DFT results

[DFT (r2SCAN)] InAl3Ga3P4Sb3 (space group Cm, No. 8), +3% biaxial strain in the (001) plane, other dimensions held: lowest zone-center optical phonon frequency (negative if imaginary) = 44.82 1/cm
[GW (G0W0 from r2SCAN)] ScAgTe2 (space group R3m, No. 160): calculated min. direct gap = 2.118 eV
[DFT (PBEsol)] Cu3ScS4 (space group Cmmm, No. 65): lowest zone-center optical phonon frequency (negative if imaginary) = -107.5 1/cm
[PET-OMat-S (machine-learned potential)] purple plague (AuAl2) (space group Fm-3m, No. 225), -1.5% biaxial strain in the (111) plane: volume per atom = 18.3 Å³ per atom; vs experimental value: unstrained AuAl2 (Fm-3m): volume 18.00 Å³/atom (diffraction)